First-principles data

DFT (PBE) predicts that Al12Sb3PAs8 [Cm] (+1% biaxial strain in the (001) plane) has a volume per atom of 25.1 Å3/atom.

DFT (PBE) gives GeSiN2O [Cm, No. 8] (-1.6% biaxial strain in the (100) plane) an energy difference ΔE with respect to the unstrained lattice of 5.880 meV atom⁻¹ and a mean in-plane stress (negative in compression) of -4.215 GPa.

MACE-MPA-0 (machine-learned potential) predicts that AlInSeTe2 [R3m, No. 160] (remark: doubtful: it includes the strain energy of another functional's geometry) has a formation enthalpy of -0.39 eV per atom.

r2SCAN meta-GGA gives NbTaSe5 [Pm, No. 6] a crystallographic density Dx of 5.580 g/cm³, a nearest-neighbor distance averaged over all atoms of 2.505 Å, a cell parameter a of 5.147 Å, a b-axis lattice constant of 4.990 Å, a c-axis lattice parameter of 8.164 Å and a conventional-cell β of 108.4 deg.

DFT (PBE) gives ordered Si0.5Ge0.5 [R-3m, No. 166] a lowest zone-center optical phonon frequency (negative if imaginary) of 84.52 cm^-1.

CHGNet 0.3.0 (machine-learned potential) predicts that FeGaBa2O4F2 [I4/mmm, No. 139] (remark: without LO-TO splitting) has a highest Γ-point phonon frequency of 613 cm^-1.

DFT-LDA predicts that Mg2Li [P-62m, No. 189] has a volume per atom of 20.4 Å3/atom.

DFT (PBE) gives ferroelectric LN a theoretical band gap of 3.34 eV. In the lab, it shows a band gap of 4.19 eV (ultraviolet reflectivity).

DFT (PBEsol) predicts that La2FeAlO6 [R-3] (remark: doubtful: the run may have ended in a false, metastable or unconverged electronic or spin state) has a formation enthalpy of -2.89 eV per atom.

MACE-MPA-0 (machine-learned potential) gives In6PAs5 [Pm, No. 6] (+3% shear strain between [001] and [100]) an energy difference ΔE with respect to the unstrained lattice of 1.536 meV atom⁻¹ and a τ of 0.556 GPa.

PW91 gives zinc-blende AlP [F-43m] a theoretical direct gap Eg,dir of 3.073 eV. In the lab, AlP (F-43m) shows a smallest direct gap of 3.6 eV (298 K, at zone centre).

DFT (PBE) gives Nb2ZrN3 [I4/mmm, No. 139] a formation enthalpy of -1.22 eV per atom.

DFT (PBE) gives TaPbAsO6 [P312, No. 149] a formation enthalpy of -1.87 eV per atom.

DFT-LDA gives PtBe12 [I4/mmm, No. 139] (+2.25% uniaxial strain along [001]) a volume per atom of 8.0 Å3/atom.

MACE-MPA-0+D3(BJ) (machine-learned potential) gives In2GaAlO6 [R3] (+3% uniaxial strain along [11-20]) an energy difference ΔE with respect to the unstrained lattice of 7.345 meV atom⁻¹ and a stress along the uniaxial loading direction (positive for tension) of 7.343 GPa.

rVV10 gives GeBi3SbTe7 [P3m1, No. 156] a hole conductivity effective mass (directional harmonic mean) of 0.089 m0.

DFT (PBEsol) gives Pb3ZrTi2O9 [Pm] (+2.25% biaxial strain in the (001) plane, other dimensions held) (remark: doubtful) a conduction-band effective mass of 1.07 m0.

DFT (PBEsol) gives SnWO5 [I4mm] (remark: doubtful) a conduction-band effective mass of 1.08 m0.

r2SCAN meta-GGA predicts that a two-dimensional (2D) nanosheet of molybdenum(VI) oxide (+1% uniaxial strain in its plane, at right angles to a shortest lattice vector, other dimensions held) has a VBM depth below vacuum of 8.98 eV.

PET-OMat-S (machine-learned potential) predicts that YSc2In2N5 [R-3m] (R-3m order with 25% unlike pairs) has a formation enthalpy of -1.01 eV per atom.

WC gives ordered Si0.5Sn0.5 [P3m1, No. 156] a volume per atom of 26.9 Å3/atom.

PET-MAD-S 1.6 (machine-learned potential) gives VScC2 [R-3m, No. 166] (+0.75% biaxial strain in the (0001) plane) a volume per atom of 10.6 Å3/atom.

r2SCAN meta-GGA gives monoclinic indium germanate (+2.4% uniaxial strain along [001]) a conduction-band effective mass of 0.26 m0.

DFT (PBE) gives wurtzite cadmium sulphide [P63mc, No. 186] (at 2 GPa) a volume per atom of 25.2 Å3/atom. In the lab, CdS (P63mc) at ambient pressure shows a volume of 25.12 Å³/atom (diffraction).

DFT (PBE) predicts that Sn2CuAu [Imm2, No. 44] has a density of states within about 0.2 eV of the Fermi energy of 0.310 states/eV per atom.

HSE03 gives B4N3P [Pmm2, No. 25] a theoretical direct gap Eg,dir of 1.885 eV.

PBE+U gives AlFeNa2F7 [Imma, No. 74] a maximum local spin moment of 3.780 μ_B.

SevenNet-0 (machine-learned potential) predicts that MoCrN2 [P3m1, No. 156] (+2.25% shear strain between [11-20] and [0001]) has an energy difference ΔE with respect to the unstrained lattice of -4.413 meV atom⁻¹ and a τ of 0.972 GPa.

DFT-LDA predicts that ordered Hf0.5Zr0.5N [P4/mmm, No. 123] (+2.4% biaxial strain in the (001) plane) has a density of states within about 0.2 eV of the Fermi energy of 0.320 states/eV per atom and an average Fermi velocity of 9.873 10⁵ m/s.

SevenNet-0 (machine-learned potential) predicts that double perovskite AgCs2AsCl6 has a volume per atom of 29.8 Å3/atom.

HSE06@PBE predicts that ordered Hf0.5Zr0.5O2 [P-4m2, No. 115] (-1.6% uniaxial strain along [110]) has a theoretical band gap of 6.28 eV.

DFT (PBE) gives niobium(V) oxide [Cmmm, No. 65] (+0.8% uniaxial strain along [100]) a volume per atom of 14.2 Å3/atom. In experiments on unstrained Nb2O5 (C2/c), the volume is 11.91 Å³/atom (diffraction).